When LiNbO3-type ZnSnO3 (space group R3c) is calculated with hybrid DFT (HSE06), the formation energy from the elements is -1.62 eV/atom.
We ran PET-MAD-S 1.6 (machine-learned potential) on Os4Al (space group I4/m) and found that its formation energy from the elements is 0.06 eV/atom.
When MoIr₂Ga (space group P4/mmm) is calculated with DFT (r2SCAN), the formation energy from the elements is -0.43 eV/atom.
When TaNb₂Ge₂ (space group P4/mbm) is calculated with PET-MAD-S 1.6 (machine-learned potential), the formation energy from the elements is -0.45 eV/atom.
When InB₂ (space group P6/mmm) is calculated with PET-OMAD-S (machine-learned potential) (remark: doubtful: it relaxed to a cell whose proportions differ from the given one's by over 8%), the formation energy from the elements is 0.54 eV/atom.
When Mo₄Fe (space group I4/m) is calculated with SevenNet-l3i5 (machine-learned potential), the formation energy from the elements is 0.04 eV/atom.
When LuScNi2Al4 (space group C2/m) (2 + 2 superlattice) is calculated with SevenNet-l3i5 (machine-learned potential), the formation energy from the elements is -0.67 eV/atom.
In experiments on PtCu3 (Pm-3m), the formation enthalpy is -43.19 kJ/mol (powder, direct synthesis calorimetry). We ran vdW-DF2 on Cu3Au-type PtCu₃ (remark: doubtful: it includes the strain energy of another functional's geometry) and found that its formation energy from the elements is -0.03 eV/atom.
When MgCdTeSe (space group P4/mmm) (3:3 superlattice) is calculated with DFT (PBEsol), the formation energy from the elements is -0.67 eV/atom.
We ran r²SCAN+rVV10 on TiNi2Pt2 (space group P2/c) (2 + 2 superlattice) (remark: doubtful: it includes the strain energy of another functional's geometry) and found that its formation energy from the elements is -0.22 eV/atom.
We ran MACE-MPA-0 (machine-learned potential) on MnFeCo2Ge2 (space group P21/c) (2 + 2 superlattice) and found that its formation energy from the elements is -0.16 eV/atom.
We ran hybrid DFT (HSE06) on Ti₂AgAu (space group Pmm2) (3:3 superlattice) and found that its formation energy from the elements is -0.21 eV/atom.
When Pt₄NiCu₃ (space group P4/mmm) is calculated with hybrid DFT (HSE06) (remark: doubtful: it includes the strain energy of another functional's geometry), the formation energy from the elements is -0.22 eV/atom.
We ran r²SCAN+rVV10 on InAsSSe₂ (space group P3m1) and found that its formation energy from the elements is -0.40 eV/atom.
When BaSrO₄ (space group C2/m) (1:1 superlattice) is calculated with DFT (PBEsol), the formation energy from the elements is -1.97 eV/atom.
When BaSrAu2Si2 (space group P-6m2) (1 + 1 superlattice) is calculated with r²SCAN+D3(BJ) (remark: doubtful: it includes the strain energy of another functional's geometry), the formation energy from the elements is -0.67 eV/atom.
We ran PET-OMat-S (machine-learned potential) on WNi3 (space group P4/mmm) and found that its formation energy from the elements is 0.05 eV/atom.
We ran hybrid DFT (HSE06) on BaPt₂CuAgAu (space group Cccm) (1:1 superlattice) and found that its formation energy from the elements is -0.39 eV/atom.
When Ba2La4FeCo (space group R3m) (1 + 1 superlattice) is calculated with DFT-LDA (remark: doubtful: it includes the strain energy of another functional's geometry), the formation energy from the elements is 0.05 eV/atom.
We ran WC on CsPbAs (space group R3m) (remark: doubtful: it includes the strain energy of another functional's geometry) and found that its formation energy from the elements is -0.34 eV/atom.
When Pt₂Rh₂CuAl₃ (space group Pmmm) (3:3 superlattice) is calculated with DFT (PBEsol), the formation energy from the elements is -0.82 eV/atom.
When AgCuAuInBi2 (space group Pmm2) (1 + 1 superlattice) is calculated with SCAN (remark: doubtful: it includes the strain energy of another functional's geometry), the formation energy from the elements is 0.02 eV/atom.
We ran PET-OMAD-S (machine-learned potential) on CuCNSe (space group R3m) and found that its formation energy from the elements is 0.28 eV/atom.
We ran LAK on Ge₂STe (space group Pm) (remark: doubtful: it includes the strain energy of another functional's geometry) and found that its formation energy from the elements is -0.02 eV/atom.
We ran WC on Ti₂FeRh (space group Fm3̄m) and found that its formation energy from the elements is -0.58 eV/atom.
We ran DFT (PBEsol) on WMoRh₂ (space group P4/mmm) and found that its formation energy from the elements is -0.19 eV/atom.
We ran TM on Sc₂ZrO (space group P6₃/mmc) (remark: doubtful: it includes the strain energy of another functional's geometry) and found that its formation energy from the elements is -1.54 eV/atom.
We ran DFT (PBEsol) on Fe₆AlGa (space group Pmmm) (3:3 superlattice) and found that its formation energy from the elements is -0.16 eV/atom.
When Sc₃Pt₂ (space group P3̄m1) is calculated with DFT (PBEsol), the formation energy from the elements is -1.04 eV/atom.
When Hf₄Co₂NiPt (space group P1̄) (2:2 superlattice) is calculated with DFT (r2SCAN), the formation energy from the elements is -0.58 eV/atom.
We ran DFT (PBEsol) on SrCaMg₂Cu₄ (space group P4/mmm) (1:1 superlattice) and found that its formation energy from the elements is 0.02 eV/atom.
When NbCuNi (space group Imma) (1 + 1 superlattice) is calculated with hybrid DFT (HSE06) (remark: doubtful: it includes the strain energy of another functional's geometry), the formation energy from the elements is 0.14 eV/atom.